PBE predicts that GeSi₂O₆ (C2, monoclinic) (-1.5% axial strain in the [001] direction) (remark: doubtful) has a hole mass (harmonic mean over directions) of 3.323 m_e. Experimentally, CaCd2P2 (P-3m1) at ambient pressure has a band gap of 1.58 eV (powder, photoluminescence). GW (G0W0 from PBE) gives CaCd₂P₂ (P-3m1, trigonal) (3 GPa) a calculated smallest direct gap of 1.592 eV. GFN1-xTB (tight binding) gives Ga3ScO6 (R3) a volume of 10.1 Å³/atom. Experiment gives ZnCr2S4 (Fd-3m) a density of 4.04 g/cm³ (kalininite) and a = 9.982 Å (cubic normal spinel, 17 K, synchrotron X-ray powder diffraction). r2SCAN gives spinel ZnCr2S4 (Fd-3m) a density of 3.950 g/cm³, a mean distance to the nearest neighbour of 2.353 Å, a lattice constant a of 10.00 Å and a mean distance from the Zn site to its 4 nearest neighbours of 2.331 Å.